DFT results

rock-salt CsCl (Fm-3m) by PW91 -> theoretical band gap 4.90 eV [observed: CsCl (Pm-3m): band gap 8.3 eV]
Al2SeS (Pmn21), (100) surface, 3.7 Å film by HSE06@PBE -> theoretical band gap 3.04 eV
In$_2$AlAs$_3$(100) surface (I$\bar{4}$m2, tetragonal), 8.5 Å film by PBE0@PBE -> theoretical band gap 2.21 eV
Ge$_3$N$_4$, (0001) film, about 8 Å thick by PBE+D3 -> theoretical band gap 0.64 eV
defect stannite ZnGa$_2$S$_4$(101) surface, 18.6 Å film by HSE06@PBE -> theoretical band gap 3.01 eV
YLuO3 (P3m1), (11-20) surface, 7.3 Å film by PBE -> theoretical band gap 2.64 eV
IrCoSi$_4$ (R$\bar{3}$m, rhombohedral) by PBE -> theoretical band gap 0.00 eV
CuPN2 (I-42d), (110) surface, 4.6 Å film by PBE+D3(BJ) -> theoretical band gap 1.42 eV
CdI2-type HfS$_2$, sheet, 2 layers by PBE+rVV10L -> theoretical band gap 1.22 eV [observed: bulk HfS2 (P-3m1): band gap 1.7 eV]
HfSiC$_2$(11$\bar{2}$0) surface (P3m1, trigonal), 6.7 Å film by HSE06@PBE -> theoretical band gap 1.93 eV
Sb$_2$SeTe$_2$ (R3m, rhombohedral), sheet, 2 layers by PBE+D3(BJ) -> theoretical band gap 0.36 eV [observed: bulk Sb2SeTe2 (alloy, R-3m): band gap 0.24 eV (300 K, infrared transmission)]
ZrSnSe2Te2 (Pm) by r²SCAN -> theoretical band gap 0.00 eV
PbCl2-type ThS2 (Pnma), (001) surface, 4.3 Å film by LDA -> theoretical band gap 2.98 eV
ScInAlGaO$_6$ (R3, rhombohedral) by HSE06 -> theoretical band gap 4.77 eV
Ga$_3$Sb$_2$P (Imm2, orthorhombic) by PBE+D3(BJ) (remark: doubtful: the gap is so narrow that the bands may be crossed or inverted) -> theoretical band gap 0.13 eV
periclase (MgO), (001) surface, 12.7 Å film by r²SCAN -> theoretical band gap 4.26 eV [observed: bulk MgO (magnesia, Fm-3m): band gap 7.8 eV]
Fe3Ni2 (Immm), (001) surface, 6.6 Å film by LDA -> theoretical band gap 0.00 eV
HfZrSiGeO$_8$ (I$\bar{4}$m2, tetragonal) by PBE -> theoretical band gap 4.62 eV
WSnS4 (Imma) by PBEsol -> theoretical band gap 0.00 eV
ordered InAs$_{0.6}$Sb$_{0.4}$(100) surface (Imm2, orthorhombic), 9.0 Å film by PBE -> theoretical band gap 0.73 eV [observed: InAs0.6Sb0.4 (random alloy without CuPt ordering, F-43m): band gap 0.12 eV (film, 13 K, photoluminescence)]
ordered Zr$_{0.5}$Hf$_{0.5}$O$_2$(100) surface (I$\bar{4}$m2, tetragonal), 8.1 Å film by PBE -> theoretical band gap 3.93 eV
zinc-blende ZnO(110) surface, 8.2 Å film by HSE06@PBE -> theoretical band gap 2.81 eV [observed: bulk ZnO (zinc blende, F-43m): band gap 3.27 eV]
Li$_3$GaAl$_2$O$_6$ (C2/m, monoclinic) by PBEsol -> theoretical band gap 5.13 eV
HfNbC$_2$ (P$\bar{6}$m2, hexagonal) by r²SCAN -> theoretical band gap 0.00 eV
AgAsO3 (C2/c) by PBE -> theoretical band gap 0.80 eV
Sn$_2$Pt$_2$S$_7$Se (Cm, monoclinic), sheet, 1 layer by PBEsol -> theoretical band gap 1.61 eV
Ca$_3$ZnF$_8$ (Pm$\bar{3}$m, cubic) by LDA -> theoretical band gap 4.88 eV
ordered Mg$_{0.5}$Cd$_{0.5}$Se (P3m1, trigonal) by HSE06@PBE -> theoretical band gap 2.14 eV
Fe$_2$CoNi(001) surface (Cmcm, orthorhombic), 4.1 Å film by PBEsol -> theoretical band gap 0.00 eV
PbCd$_2$S$_3$(100) surface (Imm2, orthorhombic), 4.2 Å film by HSE06@PBE -> theoretical band gap 3.39 eV
Na2ZnHgH6 (Fm-3m) by LDA -> theoretical band gap 0.00 eV
W3MoS5Se3 (Pm) by GW (G0W0 from PBE) -> theoretical band gap 1.33 eV